compound  space group  system  theory  remark  result  experiment
IrRhPt₁₀  I4/mmm  at 4.5 GPa  r2SCAN  without LO-TO splitting  top zone-centre optical mode 211 cm-1  -
Nb₂Mo₂Se₅Te₃  P3m1  -  r2SCAN+rVV10  -  V/N 23.4 Å^3/atom  -
CaRh₃Ga₂  P6/mmm  -  rev-vdW-DF2  -  formation enthalpy -0.62 eV per atom  -
K₂Ca₂SbAs  P4mm  -  PBEsol  -  formation enthalpy -0.82 eV per atom  -
Ir₃InAl₂  P4/mmm  -  HSE06  -  electronic density of states near the Fermi level (within about 0.2 eV) 0.204 states/eV per atom  -
Zn₃PdAg  C2/c  -  r2SCAN+rVV10  -  electronic density of states near the Fermi level (within about 0.2 eV) 0.268 states/eV per atom  -
RbScO₂  P6₃/mmc  at 1.5 GPa  HSE06  -  calculated band gap E_g 5.10 eV  -
MgPb₃Sn₂Te₆  C2/m  at 2 GPa  HSE06  -  longest Mg bond length in the first coordination shell 3.026 Å; ΔV/V -4.118 %  -
HfNb₂AlC₄  Pmmm  -  PET-OMAD-S (machine-learned potential)  -  compression modulus 258 GPa  -
BaSrAuO2I  C2/m  -  HSE06  doubtful: it includes the strain energy of another functional's geometry  formation energy referenced to the R3̄m phases of Ba₂AuO₂I and Sr₂AuO₂I 5.665 meV atom⁻¹  -
TiPt₂S₂Se₄  P3m1  at 2 GPa  GFN1-xTB (tight binding)  doubtful: it relaxed to a cell whose proportions differ from the given one's by over 8%  electronic density of states near the Fermi level (within about 0.2 eV) 1.104 states/eV per atom  -
TaNbW₂BC  P1  -  r2SCAN+D3(BJ)-ATM  -  formation enthalpy -0.36 eV per atom  -
Zn2Hg3Te5  I-4m2  -  PBEsol  -  V/N 31.7 Å^3/atom  -
CaZnO₂  P3₁21  -  BEEF-vdW  -  V/N 14.5 Å^3/atom  -
ScCuSe2  R-3m  -  optPBE-vdW  -  wavenumber of the lowest-lying optical phonon at the Brillouin zone centre (negative if imaginary) 65.53 cm-1  -
Rb₄TlF₅  I4  -  r2SCAN  -  formation enthalpy -2.67 eV per atom  -
Zn2SnSiSb3P  P1  -  HSE06  -  average distance d_avg from Sb to the 4 nearest atoms 2.676 Å  -
Hf3Si2  P4/mbm  +0.5% biaxial strain in the (001) plane  PET-OMat-S (machine-learned potential)  -  V/N 18.2 Å^3/atom  -
K₂CdSnO₄  I4̄  -  MACE-MPA-0 (machine-learned potential)  doubtful: it relaxed to a cell whose proportions differ from the given one's by over 8%  wavenumber of the lowest-lying optical phonon at the Brillouin zone centre (negative if imaginary) 74.09 cm-1  -
Tl₂AgBiCl₆  Fm3̄m  -  PET-OMAD-S (machine-learned potential)  -  V/N 29.2 Å^3/atom  -
InSbGeTe₄  R3m  +1% biaxial strain in the (0001) plane  r2SCAN+rVV10  -  ε_zz (z normal to the (0001) plane) -1.097 %  -
VSn  P6/mmm  -  r2SCAN  -  formation enthalpy -0.07 eV per atom  -
HfZrAg  I4mm  -  PET-OMat-S (machine-learned potential)  -  shear modulus (VRH average) 43.52 GPa; modulus of elasticity (Hill average) 114.1 GPa; elastic tensor component C11 164.8 GPa; elastic tensor component C12 47.12 GPa; elastic tensor component C13 86.15 GPa; elastic tensor component C33 138.5 GPa  -
CsInTe2  I-4m2  -  r2SCAN  -  V/N 40.8 Å^3/atom  CsInTe2 (C2/c): volume = 42.56 Å³/atom (293 K, diffraction)